Benchmark for Ag3Sb (Pmm2)

Volume
- calculated, MACE-MPA-0 (machine-learned potential): 20.23 Å³/atom
- calculated, PET-OMAD-S (machine-learned potential): 18.86 Å³/atom
- calculated, r²SCAN+rVV10: 19.38 Å³/atom
- calculated, DFT (PBE): 20.13 Å³/atom
- calculated, DFT (LDA): 18.44 Å³/atom
- calculated, optB88-vdW: 20.81 Å³/atom
- calculated, PET-MAD-S 1.6 (machine-learned potential): 19.8 Å³/atom
- calculated, SevenNet-l3i5 (machine-learned potential): 20.34 Å³/atom
- calculated, DFT (PBEsol): 18.85 Å³/atom
- calculated, DFT (r2SCAN): 19.7 Å³/atom
- calculated, AM05: 18.8 Å³/atom
- calculated, PET-OMat-S (machine-learned potential): 20.21 Å³/atom
- expt.: 18.69 Å³/atom (diffraction)
- expt.: 18.93 Å³/atom (diffraction)

Density
- calculated, DFT (PBE): 9.17 g/cm³
- calculated, DFT (r2SCAN): 9.38 g/cm³
- calculated, DFT (PBEsol): 9.814 g/cm³
- calculated, DFT (LDA): 10.18 g/cm³
- expt.: 9.74 g/cm³ (dyscrasite)

Formation energy
- calculated, MACE-MPA-0 (machine-learned potential): 0.064 eV/atom
- calculated, DFT (r2SCAN): 0.115 eV/atom
- calculated, DFT (PBE): 0.076 eV/atom
- calculated, DFT (PBEsol): 0.068 eV/atom
- calculated, PET-OMat-S (machine-learned potential): 0.063 eV/atom
- calculated, DFT (LDA): 0.1 eV/atom
- calculated, AM05: 0.057 eV/atom
- calculated, PET-OMAD-S (machine-learned potential): 0.078 eV/atom
- calculated, PET-MAD-S 1.6 (machine-learned potential): 0.116 eV/atom
- expt.: 1.13 kJ/mol, or 0.002928 eV/atom (formation enthalpy, powder, EMF of galvanic cells against temperature)
- expt.: -0.5199 kJ/mol, or -0.001347 eV/atom (formation enthalpy, powder, EMF)
- expt.: 0.841 kJ/mol, or 0.002179 eV/atom (formation enthalpy, 298.15 K, solid-state galvanic cell)